Mg2HfO4 (Imma) by PET-OMAD-S (machine-learned potential) -> volume 11.7 Å³ per atom
FePt3 (P4/mmm) by DFT (PBEsol) -> volume 14.3 Å³ per atom; vs expt.: FePt3 (Pm-3m): volume = 14.42 Å³/atom (diffraction)
CsIn4Br5 (I4/m) by DFT (PBEsol) -> volume 36.7 Å³ per atom
RbMgSbI6 (P312), at a pressure of 8 GPa by DFT (PBEsol) -> volume 32.9 Å³ per atom
VW2NbC4 (Cmmm) by PET-MAD-S 1.6 (machine-learned potential) -> volume 10.2 Å³ per atom
CsKNaLuF6 (I-4) by DFT (PBEsol) -> volume 17.1 Å³ per atom
Li3Cl2At (Imm2), +2.4% biaxial strain in the (001) plane by DFT (r2SCAN) -> volume 24.9 Å³ per atom
LiNO3 (R-3c) by SevenNet-l3i5 (machine-learned potential) -> volume 10.0 Å³ per atom
K2TaNbO6 (Imm2) by MACE-MPA-0 (machine-learned potential) -> volume 13.4 Å³ per atom
AgInTe2 (R3m) by PET-OMAD-S (machine-learned potential) -> volume 33.3 Å³ per atom; vs expt.: AgInTe2 (I-42d): volume = 33.02 Å³/atom (diffraction)
ordered Sn0.75Ge0.25Se (Cm), at a pressure of 1 GPa by DFT (PBEsol) -> volume 28.9 Å³ per atom
ScCuOS (P4/nmm) by DFT (r2SCAN) -> volume 13.6 Å³ per atom